First-principles data

Task: estimate the DFT (r2SCAN) result for B2 CuPd (+2% [110] uniaxial strain, lateral dimensions fixed).
Answer: Fermi velocity averaged over the Fermi surface 4.221 10⁵ m/s, ħω_p (directional average) 5.883 eV, direction-averaged ρλ 10.17 10⁻¹⁶ Ω m², total energy per atom referenced to zero strain 4.271 meV/atom and axial stress under uniaxial loading (tensile positive) 5.094 GPa

Q: What does DFT (PBE) give for B1 rubidium fluoride (remark: without LO-TO splitting)?
A: The top zone-centre optical mode is 135 1/cm.
As measured, it has a highest zone-centre phonon of 156 cm⁻¹ (far-infrared reflection).

Q: What does DFT-LDA give for C2TaZr (space group R-3m)?
A: The average volume per atom is 11.5 A^3/atom.

Task: estimate the revPBE result for L12 scandium trialuminide (space group Pm-3m) (remark: doubtful).
Answer: Fermi velocity averaged over the Fermi surface 7.620 10⁵ m/s

Q: What does DFT (r2SCAN) give for GaN4Sc2Y (space group Cmmm)?
A: The average volume per atom is 11.8 A^3/atom.

Q: What does DFT (PBEsol) give for Al2BP3 (space group I-4m2) (-0.5% uniaxial strain parallel to [100])?
A: The computed minimum direct band gap is 0.858 eV.

Q: What does PET-OMAD-S (machine-learned potential) give for HNPb2 (space group R-3m)?
A: The E_form is 0.49 eV/atom.

Task: estimate the DFT (PBEsol) result for AsRbSn (space group P6_3mc).
Answer: average volume per atom 32.8 A^3/atom

Task: estimate the DFT (r2SCAN) result for C2TaTi (space group R-3m).
Answer: E_form -0.95 eV/atom

Task: estimate the DFT (PBEsol) result for rock-salt titanium mononitride (space group Fm-3m).
Answer: B_0 300 GPa
Experiment gives it a bulk modulus of 318 GPa (rock-salt).

Task: estimate the DFT (PBEsol) result for B1 lead(II) telluride (pressure: 3 GPa) (remark: without LO-TO splitting).
Answer: top zone-centre optical mode 65 1/cm
When PbTe (Fm-3m) at ambient pressure is measured, the highest zone-centre phonon is 31.7 cm⁻¹ (a transverse optical mode, at 300 K).

Task: estimate the GW (G0W0 from LDA) result for zinc-blende gallium(III) phosphide (space group F-43m) (+1.6% biaxial strain parallel to (001), zero out-of-plane strain).
Answer: computed VBM–CBM gap 2.13 eV
As measured, unstrained GaP (F-43m) has a band gap of 2.26 eV (300 K).

Task: estimate the DFT (PBEsol) result for CaHgO2 (space group R-3m) (remark: without LO-TO splitting).
Answer: top zone-centre optical mode 658 1/cm

Q: What does AM05 give for 3R-calcium digermanide?
A: The DOS near E_F (about ±0.2 eV) is 0.186 states/eV per atom and the Fermi velocity averaged over the Fermi surface is 4.492 10⁵ m/s.

Q: What does DFT (r2SCAN) give for hexagonal close-packed lithium metal?
A: The ρ_0λ within the basal plane is 10.10 10⁻¹⁶ Ω m² and the c-axis resistivity–mean free path product is 9.535 10⁻¹⁶ Ω m².

Q: What does rSCAN give for B1 sodium hydride?
A: The computed VBM–CBM gap is 4.32 eV.

Task: estimate the DFT (PBEsol) result for CSi3 (space group P3m1).
Answer: B_0 109 GPa

Q: What does DFT-LDA give for tetragonal zirconium dihydride?
A: The DOS near E_F (about ±0.2 eV) is 0.198 states/eV per atom, the Fermi velocity averaged over the Fermi surface is 4.428 10⁵ m/s, the ħω_p (directional average) is 3.749 eV, the basal-plane Drude plasma energy ħω_p is 3.681 eV, the intraband plasma frequency ω_p (E ∥ c) is 3.882 eV and the direction-averaged ρλ is 19.12 10⁻¹⁶ Ω m².

Q: What does DFT (r2SCAN) give for cuprous chloride (space group F-43m) (same cell size and shape as CuBr)?
A: The orientationally averaged effective hole mass (harmonic average) is 1.196 mₑ.
As measured, unstrained CuCl (F-43m) has a hole mass of 1.8 m_e (single crystal).

Task: estimate the HSEsol result for ceria (CeO2) (space group Fm-3m) (+1.5% biaxial strain in the (001) plane).
Answer: computed minimum direct band gap 3.513 eV
When unstrained CeO2 (fluorite, Fm-3m) is measured, the smallest direct gap is 3.37 eV (powder, diffuse reflectance).

Task: estimate the LAK result for ordered Mo0.25W0.75 (space group Fm-3m).
Answer: average volume per atom 16.5 A^3/atom

Q: What does MEAM (force field) give for alpha-magnesium metal (pressure: 0.5 GPa)?
A: The lowest ω_opt(Γ) (< 0 if imaginary) is 140.7 1/cm.

Q: What does DFT (PBEsol) give for zinc-blende aluminum arsenide (ε_biax = +1.5% in the (110) plane)?
A: The longitudinal acoustic velocity (polycrystalline average) is 5.716 km s⁻¹, the isotropic aggregate V_S is 3.293 km s⁻¹ and the Debye temperature from elastic constants is 380.8 K.
In experiments on unstrained AlAs (F-43m), the longitudinal speed of sound is 5.7 km/s (approximate, derived from GaAs/AlAs superlattice line frequencies with elastic model, along growth axis, Raman folded acoustic phonons). In experiments on unstrained AlAs (cubic, F-43m), the Debye temperature is 417 K (300 K).

Task: estimate the DFT (PBEsol) result for wurtzite zinc telluride (ε_biax = -1.2% in the (0001) plane).
Answer: total energy per atom referenced to zero strain 2.925 meV/atom and average in-plane stress (σ_xx + σ_yy)/2 (tensile > 0) -1.333 GPa